Computed values

Formula  Symmetry  Case  Functional  Remark  Result  experimental value
In2SeS  Pm  -  PBE+D3(BJ)  -  volume 28 Å³/atom  -
(110)-oriented chalcopyrite SnCdAs2 surface  -  film 6.5 angstroms in thickness  r2SCAN  -  electron affinity 4.7 eV  SnCdAs2 (I-42d): electron affinity 4.9 eV
MoSSe  P-6m2  Mo-site Sb (Sb_Mo) (next to 6 S), 1/8 substitution  MACE-MPA-0+D3(BJ) (machine-learned potential)  -  substitution energy E_sub 4.5 eV  -
(110)-oriented Heusler MnCo2Si surface  -  film 5.9 angstroms in thickness  PBEsol  -  density of states within about 0.2 eV of the Fermi energy 0.843 states/eV per atom; spin polarization near E_F 11.56 %; largest local magnetic moment (spin contribution) 3.315 μ_B  -
ZrHf2S6  C2/m  -  PBE  doubtful  effective mass of electrons 0.58 m₀  -
HfTiGe2Si2  F222  (110) surface, 10.7 Å film  PBEsol  -  density of states within about 0.2 eV of the Fermi energy 0.478 states/eV per atom  -
WMo3S6Se2  P3m1  neutral S vacancy (site 4 of 6), 36-atom cell  LDA  doubtful  net μ_spin per cell 0.110 μ_B; largest local magnetic moment (spin contribution) 0.032 μ_B  -
Zn6TeSO4  Cm  -  MACE-MPA-0 (machine-learned potential)  -  ΔH_f -1.1 eV/atom  -
6H-Ru2Ba3LiO9  -  Ru-site Mo (Mo_Ru), 1/4 substitution  revPBE  not the ground state; doubtful: it includes the strain energy of another functional's geometry  substitution energy E_sub -5.2 eV  -
(11-20)-oriented ordered In0.5Ga0.5N surface  P3m1  film 8.4 angstroms in thickness  PBE+D3(BJ)  -  calculated band gap E_g 0.8 eV  In0.5Ga0.5N (alloy, wurtzite, P63mc): band gap 1.75 eV (film, 295 K, optical absorption)
α-Ga2O3  R-3c  (0001) surface, 9.0 Å film  HSE06@PBE  -  calculated band gap E_g 4.6 eV  bulk Ga2O3 (α, corundum, R-3c): band gap 5.1 eV
HfTiO4  P21/m  (010) surface, 5.5 Å film  PBEsol  doubtful: it includes the strain energy of another functional's geometry  γ_surf 1.3 J m-2  -
(001)-oriented PtCoFe2 surface  Cmcm  film 6.1 angstroms in thickness  WC  -  magnetization M 2.1 μ_B/atom  -
ordered NbW0.5Mo0.5Se4  Pmm2  Se-site Br (Br_Se) (site 2 of 4), 1/16 substitution  MS2  -  density of states within about 0.4 eV of the Fermi energy 0.299 states/eV per atom  -
AlSc2Y3N6  P3m1  neutral Y on the Sc site (Y_Sc) (site 2 of 2), 36-atom simulation cell, with respect to the elemental phases  MACE-MPA-0 (machine-learned potential)  -  formation energy E_f 0.6 eV  -
L12 Ni3Pd  Pm-3m  (111) surface, 6.3 Å film  PBE  -  density of states within about 0.2 eV of the Fermi energy 1.973 states/eV per atom; spin polarization near E_F -78.07 %; largest local magnetic moment (spin contribution) 0.843 μ_B  -
hcp Al  -  neutral Al self-interstitial (Al_i), 48-atom simulation cell, with respect to the elemental phases  PBEsol  -  formation energy E_f 2.7 eV  -
(001)-oriented Sn4Ni3 surface  C2/m  film 5.0 angstroms in thickness  PBEsol  -  work function Φ 4.4 eV  -
(110)-oriented NbAs2 surface  I4/mmm  film 4.8 angstroms in thickness  PET-OMat-S (machine-learned potential)  -  γ_surf 0.8 J m-2  -
CoFeCr4B4  P4/m  -  PBE  -  ΔH_f -0.4 eV/atom  -
ZrLi2TeO6  R3  Te-site vanadium, 1/4 substitution  r2SCAN  -  unit-cell edge length a 5.144 angstrom; unit-cell parameter c 13.88 angstrom; average distance from the dopant site to its 6 nearest neighbors 1.895 angstrom; volumetric strain based on volume per atom -0.762 %  -
ordered Hf0.75Zr0.25O2  Pmm2  neutral Hf-site vacancy (V_Hf) (site 2 of 2), 24-atom host supercell  PBEsol  doubtful: the moment doesn't fit the electron count, so bands are partly filled on this k-mesh  net μ_spin per cell 1.722 μ_B; largest local magnetic moment (spin contribution) 0.322 μ_B  -
SnSSe  Cm  Se-site P (P_Se) (site 4 of 4), 1/8 substitution  rev-vdW-DF2  doubtful: it includes the strain energy of another functional's geometry  substitution energy E_sub 1.7 eV  -
InMg  Cmmm  Mg-site Li (Li_Mg), in-plane biaxial strain of -2%, (110) orientation (pseudocubic {100}), 1-in-16 substitution  PBE  -  unit-cell edge length a 4.516 angstrom; b 4.704 angstrom; unit-cell parameter c 4.343 angstrom; average distance from the dopant site to its 12 nearest neighbors 3.172 angstrom; volumetric strain based on volume per atom -0.442 %  -